Calculated properties

MACE-MPA-0 (machine-learned potential) gives Ge1 Mg2 O6 Si1 in No. 146 an atomic volume of 9.6 A^3/atom.

rigid-ion Morse (force field) predicts that Ba2CaTi3O9 (barium calcium titanium oxide) in No. 123 (+1.5% biaxial strain in the (001) plane) has a strain energy per atom of 4.024 meV/atom and an average in-plane stress (σxx + σyy)/2 (tensile > 0) of 3.377 GPa.

DFT (PBEsol) gives antiperovskite Cr3PtN (+2.4% biaxial strain in the (111) plane) an average DOS within approximately ±0.2 eV of the Fermi level of 1.353 states/eV per atom, a DOS spin polarization near EF of 5.43 %, a maximum site-projected spin moment of 0.431 μ_B, a strain energy per atom of 19.55 meV/atom and an average in-plane stress (σxx + σyy)/2 (tensile > 0) of 11.61 GPa.

DFT (PBEsol) predicts that Ge3 Nb1 O8 in No. 115 (remark: doubtful) has an average DOS within approximately ±0.4 eV of the Fermi level of 0.206 states/eV per atom.

DFT (PBE) predicts that In3AlGa2N6 in P31m (+1.5% uniaxial strain along [0001]) has a computed bandgap energy of 0.57 eV.

DFT (PBE) gives intermetallic LiDyCo in No. 62 an atomic volume of 17.8 A^3/atom.

PET-OMat-S (machine-learned potential) gives C14 TiZn2 in P63/mmc (-3% biaxial strain in the (0001) plane) a strain energy per atom of 18.69 meV/atom and an average in-plane stress (σxx + σyy)/2 (tensile > 0) of -6.983 GPa.

DFT (PBE) predicts that intermetallic SnBi in No. 64 has a maximum first-shell Sn–neighbour separation r_max of 3.677 Å.

r2SCAN meta-GGA predicts that ZrTaSnS6 (zirconium tantalum tin sulfide) in No. 156 (at 4 GPa) has a computed bandgap energy of 0.00 eV.

EAM (force field) predicts that intermetallic FeCo2PtNi4 in No. 115 (remark: without LO-TO splitting) has a highest optical phonon frequency at Γ of 307 1/cm.

DFT (PBE) predicts that γ-Si3N4 in Fd-3m has a computed bandgap energy of 3.40 eV. Experiment gives it a band gap of 4.8 eV (cubic spinel, powder, soft X-ray absorption and emission spectroscopy).

DFT (PBEsol) predicts that Sr2HfSnO6 (strontium hafnium tin oxide) in No. 12 has an a of 9.916 Å, a unit cell dimension b of 5.738 Å, a length of lattice vector c of 5.766 Å, a ρ of 7.068 g/cc, an average distance from each atom to its closest neighbor of 2.148 Å and a ∠(a, c) of the conventional cell of 125.5 deg.